formula, symmetry, case, theory, remark, result, measured
hexagonal Nb-Au-Al compound NbAuAl, P63/mmc, -, AM05, -, average volume per atom 16.4 Å^3/atom, -
tetragonal Au-Cu compound Au3Cu, I4/mmm, -, LAK, doubtful: it includes the strain energy of another functional's geometry, energy per atom referenced to the Pm-3m structure 1.37 meV atom⁻¹, -
monoclinic Sr2Mo2CP2, C2/m, -, PBEsol+DMFT, -, max. long-lived d moment (PM state) 0.258 μB; largest instantaneous d-electron local moment 1.758 μB; effective mass enhancement 1.198, -
monoclinic ordered CuVSe1.5S1.5, Pm, uniaxial strain ε = -1.5% along [001], PBEsol+DMFT, -, max. long-lived d moment (PM state) 0.365 μB; largest instantaneous d-electron local moment 1.857 μB; effective mass enhancement 1.232, -
CoPd4Sn5, P4/mmm, -, hybrid DFT (HSE06), -, average DOS within approximately ±0.2 eV of the Fermi level 0.326 states/eV per atom, -
cubic Ta-Hg compound Ta3Hg, Pm-3n, -, vdW-DF-cx, without LO-TO splitting, highest optical phonon frequency at Γ 209 cm^-1, -
orthorhombic Hf3Ir2PdZnIn2, Amm2, -, MACE-MPA-0 (machine-learned potential), -, Voigt–Reuss–Hill shear modulus 48.45 GPa; E_VRH 128.9 GPa; Poisson's ratio from the Hill-averaged bulk and shear moduli 0.330; aggregate compressional wave velocity VP 3.790 km s⁻¹; polycrystalline shear wave velocity 1.908 km s⁻¹; Debye temperature (elastic) 241.7 K, -
trigonal ordered Mg0.125Cd0.5Zn0.375S, P3m1, uniaxial strain ε = -0.8% along [0001], hybrid DFT (HSE06), -, calculated bandgap energy 2.42 eV, -
RuGa2, P4/mmm, -, DFT (PBEsol), -, polycrystalline shear wave velocity 3.008 km s⁻¹; Debye temperature (elastic) 391.8 K, "RuGa2 (orthorhombic TiSi2 type, Fddd): Debye temperature 450 K (ceramic, from elastic constants, ultrasonic pulse echo)"
tetragonal CsRbRhCl4Br2, I-4m2, -, PET-OMat-S (machine-learned potential), -, K0 10 GPa, -
trigonal ordered Ta0.5Nb0.5WCo4, P3m1, "[1-100] axis strained by -4.5%, remaining dimensions unchanged", MS1, -, average DOS within approximately ±0.4 eV of the Fermi level 1.230 states/eV per atom, -
monoclinic magnesium beryllium cadmium sulfide (MgBeCd4S6), Cm, -, hybrid DFT (HSE06), -, average distance from the Cd site to its 4 nearest neighbors 2.552 Å, -
BaMnS2O8, R-3, -, DFT (r2SCAN), -, cell parameter a 4.949 Å; cell length c 22.12 Å; crystallographic density Dx 4.081 g/cm³; mean distance to the closest neighbouring atom 1.654 Å, -
monoclinic BiTeSe3, P21/m, at a pressure of 0.5 GPa, DFT (r2SCAN), -, average DOS within approximately ±0.2 eV of the Fermi level 0.327 states/eV per atom, -
hexagonal Bi2Ge3O9, P63/m, "biaxial ε∥ = +0.5%, (0001) plane", M06-SX, -, calculated bandgap energy 4.90 eV, -
NiAs-type barium monoxide, P63/mmc, "(11-20) in-plane biaxial strain of -2.4%, no out-of-plane cell relaxation", WC, -, calculated minimum direct band gap 2.316 eV, "unstrained BaO (NaCl type, Fm-3m): smallest direct gap 3.98 eV (single crystal, 2 K, direct gap at X point)"